Computed values

[GGA-PBE] Sn4Mn8Nd3 (P6_3mc, hexagonal): volume = 19 Å³/atom
[PET-MAD-S 1.6 (machine-learned potential)] ZrHfGe2O8 (P2, monoclinic), (100) biaxial strain, ε = +0.5%: volume = 12 Å³/atom
[GGA-PBE] B20 OsSi: volume = 14 Å³/atom [experimental value: volume = 13.22 Å³/atom (diffraction)]
[PET-OMat-S+D3(BJ) (machine-learned potential)] Ga2InScO6 (P3m1, trigonal), (0001) biaxial strain, ε = +0.5%: volume = 12 Å³/atom
[PET-OMat-S (machine-learned potential)] ZnGaAlO4 (R3m, rhombohedral): volume = 11 Å³/atom
[PET-MAD-S 1.6 (machine-learned potential)] thortveitite-type In2Ge2O7 (C2/m): volume = 13 Å³/atom [experimental value: volume = 12.54 Å³/atom (diffraction)]
[MACE-MPA-0 (machine-learned potential)] La2CdMoO6 (R-3): volume = 14 Å³/atom
[GGA-PBEsol] TiPbO3 (P4mm, tetragonal), (001) biaxial strain, ε = +1.2%: volume = 13 Å³/atom [experimental value: unstrained TiPbO3 (P4mm): volume = 12.63 Å³/atom (diffraction)]
[GGA-PBEsol] NiC6 (P6/mmm, hexagonal): volume = 8 Å³/atom
[LAK] TaW2CN2 (P3m1): volume = 11 Å³/atom
[GFN1-xTB (tight binding)] V4CN3 (Pm-3m): volume = 8 Å³/atom
[PBE+U] Ti3Gd2Rb2O10 (I4/mmm, tetragonal): volume = 14 Å³/atom